Calculations on K2SbNbO6 (No. 123) (-2.4% equibiaxial strain in (001)) with HSE06@PBE yield a computed smallest direct gap of 3.422 eV. Calculations on Si with DFT-HSE06 yield a computed smallest direct gap of 3.358 eV. Measurements on it find a smallest direct gap of 3.4 eV (300 K). Calculations on ordered PbSe0.4Te0.6 (No. 12) (+0.5% equibiaxial strain in (001)) with DFT-r2SCAN yield a computed smallest direct gap of 0.741 eV. Calculations on BaO (No. 129) with PBE+D3(BJ) yield a computed smallest direct gap of 3.563 eV. In the lab, BaO (NaCl type, Fm-3m) shows a smallest direct gap of 3.98 eV (single crystal, 2 K, direct gap at X point). With DFT-r2SCAN, we obtain for Y2O3 (No. 115) a computed smallest direct gap of 2.081 eV. Experiment gives Y2O3 (Ia-3) a band gap of 5.6 eV (approximate). With HSE06@PBE, we obtain for ZrO2 (No. 137) (under +3% shear between [001] and [100]) a computed smallest direct gap of 6.160 eV. When ZrO2 (tetragonal, P42/nmc) is measured, the smallest direct gap is 5.87 eV (film, nanostructure, 5 nm layers in Al2O3 nanolaminate, Al2O3 absorption subtracted, optical transmission and reflection). With WC, we obtain for InGa2Al3As6 (Cm) a computed smallest direct gap of 0.718 eV. With PBE0+D3(BJ)-ATM, we obtain for Ta2O5 (No. 11) (with the lattice vectors of V2O5) a computed smallest direct gap of 5.240 eV. In experiments on unstrained Ta2O5 (Amm2), the band gap is 4.0 eV (powder, diffuse reflectance). Calculations on Ba4HfO6 (No. 167) (with the lattice vectors of Sr4HfO6) with PBE0@PBE yield a computed smallest direct gap of 5.456 eV. Calculations on Ge5Se2Te3 (R-3m) with DFT-HSE06 yield a computed smallest direct gap of 0.549 eV. Calculations on CdSnMgO3 (Pmm2) (at 12 GPa) with DFT-r2SCAN yield a computed smallest direct gap of 1.113 eV. Calculations on GaN (under +3% shear between [1-100] and [0001]) with HSE06@PBE yield a computed smallest direct gap of 3.129 eV. In experiments on unstrained GaN (2H, P63mc), the band gap is 3.4 eV. Calculations on an atomically thin sheet of ZnO (isotropic in-plane strain of +1.5%) with DFT-PBEsol yield a computed smallest direct gap of 3.268 eV. Calculations on WMo3Se2Te6 (P3m1) (+0.75% uniaxial strain along [0001]) with HSE06@PBE yield a computed smallest direct gap of 1.362 eV. Calculations on spinel Sn3N4 (No. 227) with DFT-PBE yield a computed smallest direct gap of 0.223 eV. In experiments on it, the band gap is 1.55 eV (γ, spinel). Calculations on Li6AsO5Cl (No. 216) (+0.75% equibiaxial strain in (001)) with DFT-PBE yield a computed smallest direct gap of 3.814 eV. With DFT-PBEsol, we obtain for MgZnO2 (R-3m) a computed smallest direct gap of 2.520 eV. In experiments on MgZnO2 (alloy, P63mc), the band gap is 4.5 eV (film). With DFT-PBEsol, we obtain for Mg2CdZn3Se6 (No. 156) (+0.5% equibiaxial strain in (11-20)) a computed smallest direct gap of 1.012 eV. With HSE06@PBE, we obtain for ordered In0.5Al0.5P0.5As0.5 (No. 25) (+0.5% uniaxial strain parallel to [001]) a computed smallest direct gap of 1.798 eV. With DFT-PBEsol, we obtain for Ge2N2O (No. 36) ((001) in-plane biaxial strain of +1.6%, no out-of-plane cell relaxation) a computed smallest direct gap of 2.645 eV. Calculations on Pb2ZrSnO6 (No. 99) (with the lattice vectors of Pb2ZrTiO6) with DFT-PBEsol yield a computed smallest direct gap of 2.517 eV. With GLLB-SC, we obtain for ordered Cd0.5Zn0.5Se0.5Te0.5 (No. 156) (with the lattice vectors of MgZnSeTe) a computed smallest direct gap of 1.636 eV. With GW (G₀W₀@PBE), we obtain for orthorhombic SnSe (No. 62) (under +1.2% shear between [001] and [100]) a computed smallest direct gap of 1.137 eV. In experiments on unstrained SnSe (orthorhombic (GeS-type, Pnma)), the smallest direct gap is 1.07 eV (single crystal, 20 K, photoreflectance). Calculations on Cu4OS (No. 215) (-2% uniaxial strain parallel to [111]) with DFT-PBE yield a computed smallest direct gap of 1.167 eV.